DFT results

LAK gives MgSe (P63mc) an electron effective mass of 0.23 m_e.
PBEsol gives ordered YIn1.5Ga0.5P3 (Pmm2, no. 25) (under 4 GPa pressure) a density of states within about 0.4 eV of the Fermi level of 0.329 states/eV per atom.
AM05 predicts that InGaY2N4 (P-42m) (+1.5% biaxial strain in the (100) plane) has a calculated smallest direct gap of 0.436 eV.
PBEsol+D3(BJ) gives Bi4I4SSe3 (Pm, no. 6) (remark: doubtful) a hole mass (harmonic mean over directions) of 0.706 m_e.
r2SCAN gives HfO2PbS (P4/mmm, no. 123) (under 6 GPa pressure) (remark: doubtful) a hole mass (harmonic mean over directions) of 0.280 m_e.
PBEsol gives GaN3ScY (Imm2, no. 44) a density of 5.765 g/cm³, a mean distance to the nearest neighbour of 2.193 Å, a lattice constant a of 3.196 Å, a lattice constant b of 4.662 Å, a lattice constant c of 9.494 Å and a mean distance from the Ga site to its 6 nearest neighbours of 2.242 Å.
LDA gives ordered Cd0.2Zn0.8Se (I-4m2, no. 119) an electron effective mass of 0.08 m_e.
PBE predicts that Cu2InLaO4 (C2/m, no. 12) (under biaxial strain of +2% in the (001) plane, other dimensions fixed) has a mean distance to the nearest neighbour of 1.971 Å, a shortest distance from In to its first shell of neighbours of 2.216 Å and a longest distance from In to its first shell of neighbours of 2.335 Å.
r2SCAN+rVV10 gives Pb2HfSnO6 (P4/mmm) a calculated band gap of 2.90 eV.
PBEsol predicts that NiSi8Ti7 (Cm, no. 8) ((100) biaxial strain, ε = +0.8%) has a density of states within about 0.4 eV of the Fermi level of 0.520 states/eV per atom, an energy relative to the unstrained cell of 1.386 meV/atom and a mean in-plane stress, positive in tension of 2.140 GPa.
r2SCAN+rVV10 predicts that r-boron nitride has a shear modulus (Hill average) of 102.0 GPa, a Young's modulus (Hill average) of 248.2 GPa, an elastic constant C11 of 933.7 GPa, an elastic constant C12 of 203.1 GPa and an elastic constant C13 of -0.76 GPa. Experimentally, BN (zincblende, F-43m) has a shear modulus of 410 GPa (ceramic, resonance ultrasound spectroscopy with micromechanics correction). Experimentally, BN (α, P63/mmc) has a Young's modulus of 84.83 GPa (ceramic, 298 K, hot-pressed, parallel to pressing direction).
LDA predicts that CPbSnTe (R3m, no. 160) (remark: doubtful) has a density of states within about 0.2 eV of the Fermi level of 0.281 states/eV per atom.
LDA gives CoO6RuV2 (R3, no. 146) ((0001) biaxial strain, ε = -1%) a calculated band gap of 0.00 eV.
rigid-ion Morse (force field) predicts that GeO6SiSn (P2, no. 3) has a lowest optical phonon at the zone centre (negative if imaginary) of -38.77 cm⁻¹.
GFN1-xTB (tight binding) gives an ultrathin sheet of ordered W0.5Mo0.5Se2 (under an in-plane biaxial strain of -1%) a lowest optical phonon at the zone centre (negative if imaginary) of 90.34 cm⁻¹.
AM05 predicts that AuCuO2 (R-3m, no. 166) has a density of states within about 0.2 eV of the Fermi level of 0.480 states/eV per atom and a mean Fermi velocity of 3.323 10⁵ m/s.
HSE06 predicts that IrO4Ta (Pmmm, no. 47) has a calculated band gap of 0.00 eV.
PBEsol predicts that NaSb (P4/mmm) has a lowest optical phonon at the zone centre (negative if imaginary) of 112.8 cm⁻¹.
MACE-MPA-0 (machine-learned potential) predicts that Cu2Na (Fd-3m, no. 227) (lattice fixed to that of NaAg2) has a lowest optical phonon at the zone centre (negative if imaginary) of -32.29 cm⁻¹.
PBE predicts that Al2CoCu (P4/mmm, no. 123) (lattice fixed to that of TiCoAl2) has a density of states within about 0.2 eV of the Fermi level of 0.635 states/eV per atom and a mean Fermi velocity of 4.301 10⁵ m/s.
PBEsol predicts that Co2Ag3Al (P2/m) has a formation energy of 0.19 eV/atom.
SevenNet-0 (machine-learned potential) gives cadmium metastannate (R32, no. 155) a formation energy of -1.43 eV/atom.
PBE gives InN (F-43m) a volume of 16.1 Å³/atom. Experimentally, InN (P63mc) has a volume of 15.39 Å³/atom (diffraction).
r2SCAN predicts that Ag3AsSe3 (R3c, no. 161) has a calculated smallest direct gap of 1.439 eV.